DFT results

| Formula | Space group | System | Functional | Remark | Result | lab value |
|---|---|---|---|---|---|---|
| (11-20) Pb4SnS2Se3 surface | R-3m | 6.4 Å thick layer | r²SCAN | - | surface energy 0.5 J m⁻² | - |
| (001) Pt2AuZn6 surface | C2/m | 15.7 Å thick layer | GGA-PBEsol | - | surface energy 1.2 J m⁻² | - |
| La2AlGaO6 | P21/c | - | MACE-MPA-0 (machine-learned potential) | - | Hill-averaged shear modulus G_H 90.96 GPa; Young's modulus (Voigt–Reuss–Hill average) 232.0 GPa; max. Γ phonon freq. (computed cell) 681.0 1/cm; mixing energy relative to LaGaO3 and LaAlO3 in the Pnma structure 5.022 meV/atom; ν (Hill average) 0.276; speed of sound (longitudinal, polycrystalline) 6.622 km/s | - |
| Cs3Rb2AuBi2 | R-3m | - | GGA-PBEsol | - | elastic constant C33 33.11 GPa; elastic constant C44 3.48 GPa; ν (Hill average) 0.306; speed of sound (longitudinal, polycrystalline) 1.974 km/s; v_t (polycrystal) 1.044 km/s; Θ_D (elastic) 98.73 K | - |
| NbSn2Te3SSe2 | Cm | - | HSE06+D3(BJ) | doubtful: it includes the strain energy of another functional's geometry | formation enthalpy -0.4 eV atom⁻¹ | - |
| (100) Ag7Cu2 surface | P-1 | 9.3 Å thick layer | EAM (force field) | - | surface energy 1.2 J m⁻² | - |
| TaNi3 | Pm-3n | Ti-on-Ta substitution (TiTa), substituted fraction x = 1/8 | DFT-LDA | - | near-Fermi-level density of states (DOS, window half-width ≈ 0.4 eV) 0.878 states/eV per atom | - |
| MgCu2SiSe3Te | Cm | (010) surface, 16.3 Å film | HISS | doubtful: it includes the strain energy of another functional's geometry | surface energy 0.5 J m⁻² | - |
| BaSrCuSb | F-43m | - | r²SCAN | - | strong optical absorption onset E_onset at 10 μm⁻¹ 0.810 eV; reflectance at 589 nm 38.86 %; real refractive index (589 nm) 3.266; k at 589 nm 1.780; real refractive index (193 nm) 0.834; k at 193 nm 1.582 | - |
| chalcopyrite silver gallium ditelluride | - | - | GGA-PBEsol | - | elastic constant C44 24.92 GPa; ν (Hill average) 0.336; speed of sound (longitudinal, polycrystalline) 3.521 km/s; v_t (polycrystal) 1.749 km/s; Θ_D (elastic) 188.6 K | longitudinal speed of sound 2.99 km/s, Debye temperature 212 K (chalcopyrite) |
| Sc3FeC4 | Immm | (010) surface, 6.5 Å film | r²SCAN | - | total magnetic moment per atom 0.2 μ_B/atom | - |
| Rb2NaMnF6 | I4/mmm | - | GGA-PBEsol | - | total magnetic moment per atom 0.4 μ_B/atom | - |
| USiSe | I4/mmm | (100) surface, 5.8 Å film | PET-OMat-S (machine-learned potential) | - | surface energy 1.1 J m⁻² | - |
| TiV3 | Cmcm | (001) surface, 4.2 Å film | r²SCAN | - | near-Fermi-level density of states (DOS, window half-width ≈ 0.2 eV) 1.012 states/eV per atom | - |
| Pb3Sn2SeTe4 | I4/mmm | - | GGA-PBEsol | - | bulk modulus K 46 GPa | - |
| LaPd4Se2 | P42/mnm | - | HSE | - | near-Fermi-level density of states (DOS, window half-width ≈ 0.4 eV) 0.358 states/eV per atom | - |
| ScZnGa5 | P4/mmm | neutral missing Ga atom (VGa) (12-fold site), 28-atom cell, μ_i = μ_i(pure element) | SevenNet-l3i5 (machine-learned potential) | - | E_f 0.5 eV | - |
| Ir3InAl2 | P4/mmm | neutral antisite Ir on the Al sublattice (IrAl), 24-atom cell, μ_i = μ_i(pure element) | SevenNet-0 (machine-learned potential) | - | E_f 2.5 eV | - |
| α-Sr2VO4 | I4/mmm | Ta substituting for V, 1 in 5 | r²SCAN | doubtful: the average over energy may be far from the value at the Fermi level itself, and can even change the other way | near-Fermi-level density of states (DOS, window half-width ≈ 0.4 eV) 0.146 states/eV per atom | - |
| ilmenite magnesium metatitanate | - | Co-on-Ti substitution (CoTi), substituted fraction x = 1/8 | r2SCAN+rVV10 | - | energy of substitution 8.0 eV | - |
| L12 PtNi3 | Pm-3m | Fe-on-Ni substitution (FeNi), substituted fraction x = 1/24 | r2SCAN+rVV10 | doubtful: it includes the strain energy of another functional's geometry | energy of substitution -0.6 eV | - |
| Ru2NiB2 | P4/mbm | neutral missing Ru atom (VRu), 40-atom cell, μ_i = μ_i(pure element) | SG4 | doubtful: it includes the strain energy of another functional's geometry | E_f 2.0 eV | - |
| (010) NbWMo4 surface | Cmm2 | 11.2 Å thick layer | r²SCAN | - | electron work function 4.6 eV | - |
| Ag2SiS3 | P21/c | - | HSE | - | formation enthalpy -0.5 eV atom⁻¹ | - |
| Zr3PdZn2 | P4/mmm | neutral missing Zn atom (VZn), 24-atom simulation cell | HSE | - | near-Fermi-level density of states (DOS, window half-width ≈ 0.4 eV) 0.664 states/eV per atom | - |
| Nb2Pt3 | C2/m | Ag-on-Pt substitution (AgPt) (next to 8 Nb and 4 Pt), substituted fraction x = 1/21 | r2SCAN+rVV10 | - | near-Fermi-level density of states (DOS, window half-width ≈ 0.4 eV) 0.598 states/eV per atom | - |
| Ba2Pd3As3 | Immm | - | rev-vdW-DF2 | - | near-Fermi-level density of states (DOS, window half-width ≈ 0.4 eV) 0.384 states/eV per atom | - |
| InAl4As2Sb3 | Cm | (010) surface, 8.5 Å film | HSE | - | EA 3.9 eV | - |
| Sc4InGeC2 | P-6m2 | neutral C vacancy, 32-atom cell | DFT-LDA | - | near-Fermi-level density of states (DOS, window half-width ≈ 0.4 eV) 0.512 states/eV per atom | - |
| AcZn2PN4 | I-42m | neutral P-on-Zn antisite, 32-atom cell | r²SCAN | - | average displacement of first-nearest-neighbor atoms away from the defect site 0.171 angstrom; maximum atomic displacement in the host lattice 0.428 angstrom | - |
| (010) Rh6NiAl5 surface | Cmmm | 6.3 Å thick layer | r²SCAN | - | total magnetic moment per atom 0.2 μ_B/atom | - |
| Hf6ZrNbN8 | Cm | neutral missing N atom (VN) (site 7 of 8), 48-atom simulation cell | r²SCAN | doubtful: the cells may differ in a second way, such as a distortion that only some of them made, so their differences needn't come from the stated change | near-Fermi-level density of states (DOS, window half-width ≈ 0.4 eV) 0.304 states/eV per atom | - |